First-principles data

Zr2AlSi2, (100)-oriented film, ~8 Å thick, indexed on the ordered crystal's axes, outermost Al replaced by In by hybrid DFT (HSE06) → theoretical energy band gap 0.00 eV
ordered Zr0.75Ti0.25N (I4/mmm, no. 139), neutral N vacancy defect (next to 1 Ti and 5 Zr), 32-atom supercell by r2SCAN+rVV10 → average DOS within approximately ±0.4 eV of the Fermi level 0.379 states/eV per atom
Na2TiTeO6 (R3) by hybrid DFT (HSE06) → unit cell dimension a 5.212 Å, unit-cell edge length c 15.85 Å, ρ_calc 4.240 g/cm^3, ⟨d_NN⟩ 1.993 Å, average distance between Na and its 6 nearest neighbours 2.428 Å
AgCo4MnTe5Se3 (Cm, no. 8) by DFT-PBEsol → E_form -0.20 eV/atom
IrPt2Al4 (C2/m, no. 12) by DFT (r2SCAN) → mean atomic volume 15.2 Å³ per atom
TaNi3 (P63/mmc, no. 194) by mBEEF → average DOS within approximately ±0.4 eV of the Fermi level 0.492 states/eV per atom
ordered In0.4Al0.6N (R3m, no. 160), neutral N vacancy defect (site 4 of 5), 40-site supercell, all Δμ = 0 relative to the elemental phases by r2SCAN+D3(BJ)-ATM → formation enthalpy 4.60 eV
Hf3NbS8 (P-3m1, no. 164) by rev-vdW-DF2 → average DOS within approximately ±0.4 eV of the Fermi level 0.227 states/eV per atom
2H epsilon-gallium monoselenide, Pt atom occupying a Se lattice site (site 2 of 2), 1-in-16 replacement by optB88-vdW → theoretical max. energy gap near E_F 0.796 eV, theoretical highest occupied to lowest unoccupied eigenvalue gap 0.796 eV [measured: undoped GaSe (P-6m2): band gap = 2.0 eV (300 K)]
bismuth cuprate (I4/mmm, no. 139), Al atom occupying a Cu lattice site, 1-in-5 replacement by BEEF-vdW (remark: doubtful: it includes the strain energy of another functional's geometry) → substitution energy E_sub -4.17 eV
MnPdNiAu (I-4m2, no. 119) by DFT (r2SCAN) (remark: doubtful) → average DOS within approximately ±0.4 eV of the Fermi level 0.728 states/eV per atom, largest atomic spin magnetic moment 4.160 μB
Ba2AuSe(001) surface (Pmmn, no. 59), film thickness 9.4 Å by DFT-PBEsol → work function φ 2.33 eV